Within N12, BiSbO4 (I41/a) is found to have an average electron effective mass of 0.78 m0. L12 FePt3 was studied in HSE06 (remark: not the ground state), where its density of states within about 0.4 eV of the Fermi energy equals 0.375 states/eV per atom, its spin polarization P close to the Fermi level equals -15.96 % and its maximum site-projected spin moment equals 3.852 μB. Experimentally, FePt3 (Pm-3m) has an ordered moment of 3.3 μB (for Fe, neutron diffraction). RbGaF4 (P4/mmm) was studied in HSE06 (remark: doubtful: two programs disagree under PBEsol), where its mean nearest-neighbour distance equals 2.070 Å and its unit cell dimension c equals 6.402 Å. MgSn2S3 (Immm) was studied in HSE06, where its theoretical minimum direct band gap equals 1.070 eV.